DFT results

compound	symmetry	system	method	computed Eg^dir [eV]	experiment
orthorhombic bismuth chloride oxide (BiOCl)	Pnma	-	HSE06@PBE	4.383	BiOCl (P4/nmm): smallest direct gap 3.5 eV (298 K, optical absorption)
AgInCl4	C2/m	-0.75% biaxial strain in the (100) plane	hybrid DFT (HSE06)	2.787	-
hexagonal BeLa2Sb2S	P-6m2	-	hybrid DFT (HSE06)	1.118	-
rhombohedral Al2AsSb	R3m	-	GW (G₀W₀@PBE)	1.154	-
orthorhombic YScAlN3	Imm2	-	WC	1.040	-
double perovskite Ba2ScNbO6	Fm-3m	-	hybrid DFT (HSE06)	4.223	-
antiperovskite Ca3PbO	-	+1% uniaxial strain along [110]	PBEsol0	0.341	-
cubic potassium fluoride (KF)	Fm-3m	at 5 GPa	GW (G₀W₀@PBE)	10.46	KF (Fm-3m) at ambient pressure: band gap 11.0 eV
monoclinic WMoSi4	P2	+1.6% biaxial strain in the (010) plane	HSE03	0.913	-
rhombohedral BiIn2GaO6	R3	-	vdW-DF-cx	2.339	-
hexagonal SnSSe	P6_3mc	+1.5% biaxial strain in the (0001) plane	r²SCAN+D3(BJ)	1.204	-
trigonal Na6S5O	P3	-	PW91	1.247	-
B3N2As	P-6m2	-	HSEsol	0.315	-
rock-salt RbBr	Fm-3m	-1% biaxial strain in the (001) plane	GW (G₀W₀@PBE)	6.777	unstrained RbBr (rock salt, Fm-3m): band gap 7.2 eV (mostly low-temperature values)
monoclinic HZO (HfZrO4)	Pc	+0.75% biaxial strain in the (010) plane	HSE06@PBE	6.146	-
GeScSb3S7	P3m1	-3% uniaxial strain along [0001]	hybrid DFT (HSE06)	0.882	-
tetragonal lanthanum niobate (LaNbO4)	P-4m2	-	PBE0@PBE	4.691	LaNbO4 (monoclinic fergusonite, C2/c): band gap 4.35 eV (powder, UV-vis diffuse reflectance)
orthorhombic HgAsNI2	Amm2	at 1.5 GPa	rev-vdW-DF2	1.160	-
SnGeBi4Te8	-	atomically thin sheet, +1% uniaxial strain along a shortest lattice vector	hybrid DFT (HSE06)	1.295	-
SiGe	Pmma	-	DFT (LDA)	0.474	-
orthorhombic AsNbO4	Cmmm	-	DFT-PBEsol	0.557	-
monoclinic W2Mo2S7Se	Pm	-1% uniaxial strain along [010]	WC	1.344	-
orthorhombic Ca3CdO4	Cmmm	-1% uniaxial strain along [100]	DFT-PBEsol	2.824	-
Hf3TiO8	I-42m	-	hybrid DFT (HSE06)	5.223	-
BiSbIBr5	-	atomically thin sheet, +1.5% biaxial strain in its plane	GLLB-SC	4.074	-
tetragonal Pb2SSe	P4/mmm	at 1 GPa	HSEsol	0.621	PbS0.5Se0.5 (alloy, Fm-3m) at ambient pressure: band gap 0.33 eV (300 K)
NaYSeTe	R3m	-	HSE06@PBE	3.132	-
Mo4Se7S	-	atomically thin sheet, +1% biaxial strain in its plane	HSE06@PBE	1.963	-
Sc4SeS5	-	atomically thin sheet	DFT-PBE	1.286	-
cubic Cs2CuAlCl6	Fm-3m	on the lattice of Cs2CuAlBr6	PBE+D4+U	2.079	-
TiOsTe	F-43m	-	DFT-PBE	0.411	-
trigonal calcium magnesium nitride (CaMg2N2)	P-3m1	-	DFT-PBE	2.012	band gap 3.2 eV (trigonal P-3m1, powder, 300 K, diffuse reflectance)